Calculated properties

Sc4Te2Se3 (C2/m) by r2SCAN → volume 24.2 Å3/atom
Ga2Fe4Mn2H (P4/mmm) by r2SCAN → volume 11.3 Å3/atom
Cu2Mn3O8 (C2/m) by r²SCAN+U → volume 10.1 Å3/atom; vs measured: volume 10.04 Å³/atom (diffraction)
Sc2Tc (I4/mmm) by PBEsol → volume 19.4 Å3/atom
LiGe2N3 (Imm2) by HSE06 → volume 10.9 Å3/atom
Cu4Ce2SrGe4 (Immm) by r²SCAN+rVV10 → volume 18.9 Å3/atom
BiLuS3 (R3c) by r2SCAN → volume 25.6 Å3/atom
orthorhombic CaTiO3 (Pnma) by r²SCANh → volume 11.1 Å3/atom; vs measured: volume 11.17 Å³/atom (298 K, diffraction)